HSE06 gives LiLa$_2$PdO$_6$ in P2$_1$/c a calculated band gap of 0.43 eV.

HSE06 predicts that RbYHgTe3 in Cmcm has a calculated band gap of 1.67 eV.

HSE06 gives HfTaMoO$_6$ in P$\bar{3}$1c a calculated band gap of 3.03 eV.

r2SCAN+rVV10 gives HgRuF$_5$ in C2/c a calculated band gap of 0.38 eV.

HSE06 predicts that K$_3$Hg$_2$PtO$_6$ in C2/m has a calculated band gap of 0.00 eV.

HSE06 gives AgGaP2Se6 in P-31c a calculated band gap of 1.36 eV. When AgGaP2Se6 (α, orthorhombic, Pbca) is measured, the band gap is 2.6 eV.

r2SCAN+rVV10 gives CsBiSe$_2$ in R3m a calculated band gap of 1.35 eV.

HSE06 gives SiS$_2$ in I2$_1$2$_1$2$_1$ a calculated band gap of 3.52 eV.

r2SCAN predicts that K$_3$CaF$_6$ in P2$_1$/c has a calculated band gap of 0.00 eV.

HSE06 gives C7H15ClN2O in P21 a calculated band gap of 6.69 eV.

r2SCAN+rVV10 predicts that Cs$_5$GeP$_3$ in Pnma has a calculated band gap of 1.07 eV.

HSE06 predicts that BaAgCmSe$_3$ in Cmcm has a calculated band gap of 2.14 eV.

r2SCAN gives Sr$_2$CaAu in Cmcm a calculated band gap of 0.00 eV.

r2SCAN gives CaGe$_3$ in R$\bar{3}$m a calculated band gap of 0.00 eV. Experimentally, CaGe3 (I4/mmm) has a band gap of 0 eV (a metal, no gap).

HSE06 gives CsKU$_2$O$_7$ in P4/mmm a calculated band gap of 3.48 eV.

r2SCAN predicts that CaCu$_2$Si in P6$_3$/mmc has a calculated band gap of 0.00 eV.